Calculated properties

At the r2SCAN level, MgCo4Sn6 [I-42m, no. 121] shows a shear modulus of elasticity of 60.4 GPa, an elastic modulus of 153 GPa, a transverse contraction ratio of 0.27, a mass density of 7.99 g/cm3, a bulk modulus (K) of 111 GPa and a universal anisotropy index A^U of 0.34.
At the r2SCAN level, AgCu2MnSe4 [I-42m, no. 121] shows a shear modulus of elasticity of 10.9 GPa, an elastic modulus of 31.0 GPa, a transverse contraction ratio of 0.42, a mass density of 5.64 g/cm3, a bulk modulus (K) of 61.1 GPa and a universal anisotropy index A^U of 0.86.
When Sm2Zr2O7 (Fd-3m) is measured, the shear modulus is 90 GPa (powder), the Young's modulus is 220.1 GPa (polycrystal, 100% dense, pulse-echo), the Poisson's ratio is 0.277 (powder), the density is 6490 kg/m³, or 6.49 g/cm³ and the bulk modulus is 173 GPa (ultrasonic pulse-echo). At the r2SCAN level, Sm2Zr2O7 [Fd-3m] shows a shear modulus of elasticity of 96.4 GPa, an elastic modulus of 245 GPa, a transverse contraction ratio of 0.27, a mass density of 6.60 g/cm3, a bulk modulus (K) of 178 GPa and a universal anisotropy index A^U of 0.00.
According to r2SCAN+U, TiVO4 [Pmn2_1, no. 31] has a shear modulus of elasticity of 62.1 GPa, an elastic modulus of 166 GPa, a transverse contraction ratio of 0.34, a mass density of 3.99 g/cm3, a bulk modulus (K) of 167 GPa and a universal anisotropy index A^U of 0.89.
At the r2SCAN+rVV10 level, Tl3InO3 [P2_1/m, no. 11] shows a shear modulus of elasticity of 16.0 GPa, an elastic modulus of 40.7 GPa, a transverse contraction ratio of 0.27, a mass density of 9.87 g/cm3, a bulk modulus (K) of 27.0 GPa and a universal anisotropy index A^U of 2.0.
In the lab, Dy2W3O12 (C2/c) shows a density of 7690 kg/m³. At the r2SCAN level, dysprosium(III) tungstate (Dy2W3O12) [C2/c, no. 15] shows a shear modulus of elasticity of 40.4 GPa, an elastic modulus of 104 GPa, a transverse contraction ratio of 0.29, a mass density of 7.78 g/cm3, a bulk modulus (K) of 81.6 GPa and a universal anisotropy index A^U of 0.52.
At the r2SCAN level, NiPt3 [R-3m, no. 166] shows a shear modulus of elasticity of 83.1 GPa, an elastic modulus of 224 GPa, a transverse contraction ratio of 0.35, a mass density of 18.5 g/cm3, a bulk modulus (K) of 243 GPa and a universal anisotropy index A^U of 0.87.
At the r2SCAN level, NbNiB2 [Pnma] shows a shear modulus of elasticity of 188 GPa, an elastic modulus of 463 GPa, a transverse contraction ratio of 0.23, a mass density of 7.52 g/cm3, a bulk modulus (K) of 286 GPa and a universal anisotropy index A^U of 0.14.